DFT results

| Compound | Space group | Case | Functional | Volume [Å³/atom] | experimental value |
|---|---|---|---|---|---|
| zinc-blende BP | F-43m | +1.2% equibiaxial strain in (001) | PET-OMat-S (machine-learned potential) | 12.0 | unstrained BP (F-43m): volume = 11.77 Å³/atom (diffraction) |
| Cr3Ge | Pm-3n | - | LDA | 11.3 | - |
| TiNbMoAl5 | P4/mmm | - | PBE | 16.1 | - |
| RuMo | P-3m1 | - | optB88-vdW | 15.1 | - |
| α-GeTe | - | +1.5% equibiaxial strain in (0001) | PBEsol | 26.6 | unstrained GeTe (Fm-3m): volume = 26.81 Å³/atom (diffraction) |
| InAl2PAs2 | I-4m2 | - | PET-OMAD-S (machine-learned potential) | 23.6 | - |
| HgInO2 | P63/mmc | - | PBE | 16.6 | - |
| antifluorite Na2Se | Fm-3m | +3% equibiaxial strain in (001) | PBE | 27.8 | unstrained Na2Se (Fm-3m): volume = 26.31 Å³/atom (diffraction) |
| wurtzite CdS | - | at 2 GPa | Stillinger-Weber (force field) | 24.1 | CdS (P63mc) at ambient pressure: volume = 25.12 Å³/atom (diffraction) |
| ZrVC2 | P4/mmm | - | r2SCAN | 11.1 | - |
| TiRhAl2 | P4/mmm | - | PW91 | 15.1 | - |
| In2AlP2Sb | I-4m2 | - | PBEsol | 26.2 | - |
| CsKH2F4 | I422 | - | r2SCAN | 16.2 | - |
| ZnCdTe2 | P-4m2 | - | PBEsol | 31.0 | - |
| C15 CaIr2 | Fd-3m | - | r2SCAN | 17.8 | - |
| 2H-SiC | P63mc | - | revPBE | 10.7 | volume = 10.34 Å³/atom (diffraction) |